{"compound": "In2Al4P3As3", "space_group": "P3m1, no. 156", "system": "on the lattice of Ga2Al4P3As3", "method": "LDA", "theoretical energy gap [eV]": 1.18}
{"compound": "YPtP2", "space_group": "I-4m2, no. 119", "method": "HSE06", "V/N [Å3/atom]": 18.4}
{"compound": "Mg6NPSb2", "space_group": "Fm-3m, no. 225", "method": "PBEsol", "V/N [Å3/atom]": 19.2}
{"compound": "ordered Mg0.25Cd0.75Se0.25S0.25Te0.5", "space_group": "Pm, no. 6", "method": "MACE-MPA-0 (machine-learned potential)", "V/N [Å3/atom]": 31.6}
{"compound": "ordered RaMg2Se1.5S1.5", "space_group": "C2, no. 5", "method": "PET-MAD-S 1.6 (machine-learned potential)", "polycrystalline shear wave velocity [km s⁻¹]": 2.477, "Debye temperature from elastic wave velocities [K]": 277.2}
{"compound": "AlPdGa", "space_group": "P-6m2, no. 187", "method": "PET-OMat-S (machine-learned potential)", "remark": "doubtful: the cell is unstable against strain in DFT", "elastic stiffness constant C11 [GPa]": 105.0, "elastic stiffness constant C12 [GPa]": 147.4, "elastic stiffness constant C13 [GPa]": 65.73, "elastic stiffness constant C33 [GPa]": 140.1, "elastic stiffness constant C44 [GPa]": -14.92}
{"compound": "BeHg4Se5", "space_group": "I-4", "method": "r2SCAN", "lowest optical phonon frequency at Γ (imaginary shown as negative) [cm-1]": 22.97}
{"compound": "Sc3FeO", "space_group": "Pm-3m, no. 221", "method": "HSE06", "maximum local spin moment [Bohr magnetons]": 3.198}
{"compound": "Ca2Co3Ag", "space_group": "R-3m, no. 166", "method": "r2SCAN", "near-Fermi-level density of states (DOS, window half-width ≈ 0.2 eV) [states/eV per atom]": 0.577, "spin polarization near the Fermi level [%]": -51.09, "maximum local spin moment [Bohr magnetons]": 1.678}
{"compound": "ordered Sn0.125Si0.875C", "space_group": "P-4m2, no. 115", "method": "r2SCAN+rVV10", "remark": "doubtful", "hole effective mass (harmonic mean over directions) [m_0]": 0.844}
{"compound": "LiAgAl2S4", "space_group": "I-42m, no. 121", "method": "PET-OMat-S (machine-learned potential)", "ΔHf [eV per atom]": -1.01}
{"compound": "KNa2TlBrCl3", "space_group": "Pm", "system": "-1.5% biaxial strain in the (001) plane", "method": "r2SCAN", "lowest optical phonon frequency at Γ (imaginary shown as negative) [cm-1]": 46.37}
{"compound": "K2InBiI4Br2", "space_group": "P1, no. 1", "method": "PBEsol", "ΔHf [eV per atom]": -1.10}
{"compound": "ordered Pb2PI0.5Br0.5", "space_group": "P2/m, no. 10", "method": "HSE06", "V/N [Å3/atom]": 30.8}
{"compound": "SnNbAsO6", "space_group": "P312, no. 149", "method": "r2SCAN", "remark": "without LO-TO splitting", "highest-frequency Γ mode without LO–TO splitting [cm-1]": 759}
{"compound": "LiSc2NbO6", "space_group": "R3, no. 146", "system": "+3% biaxial strain in the (0001) plane", "method": "PBEsol", "lowest optical phonon frequency at Γ (imaginary shown as negative) [cm-1]": 149.2}
{"compound": "wolframite-type ScNbO4", "system": "+1% biaxial strain in the (001) plane", "method": "optB86b-vdW", "theoretical Eg (direct) [eV]": 3.569, "expt.": "unstrained ScNbO4 (monoclinic wolframite-type, P2/c): band gap = 4.8 eV (powder, UV-vis diffuse reflectance)"}
{"compound": "ordered NaMg0.5Hg0.5F3", "space_group": "R3, no. 146", "system": "-0.5% uniaxial strain along [1-100]", "method": "PBEsol", "remark": "without LO-TO splitting", "highest-frequency Γ mode without LO–TO splitting [cm-1]": 448}
{"compound": "CrSb2", "space_group": "I4/mcm, no. 140", "method": "HSE06", "theoretical energy gap [eV]": 0.00, "expt.": "CrSb2 (Pnnm): band gap = 0.14 eV (200 to 260 K, thermal gap, resistivity versus temperature)"}
{"compound": "Nb6VPt", "space_group": "Pm-3, no. 200", "method": "PBEsol", "theoretical energy gap [eV]": 0.00}
{"compound": "tetragonal BaWO4", "system": "-3% biaxial strain in the (001) plane", "method": "DSH", "theoretical Eg (direct) [eV]": 8.224}
{"compound": "KMgP", "space_group": "P4/nmm, no. 129", "method": "PET-OMAD-S (machine-learned potential)", "orientation-averaged phonon thermal conductivity at room temperature [W/m·K]": 3.332, "lattice thermal conductivity perpendicular to the c axis at room temperature [W/m·K]": 4.211, "c-axis κ_lat at room temperature [W/m·K]": 1.575, "lattice thermal conductivity (κxx + κyy + κzz)/3 at room temperature with one isotope per element [W/m·K]": 3.380}
{"compound": "α-CdSO4", "system": "at 8 GPa", "method": "r2SCAN", "bulk modulus B0 [GPa]": 121}
{"compound": "Bi2Sb2S3Se3", "space_group": "R3m", "method": "r2SCAN", "theoretical energy gap [eV]": 0.69}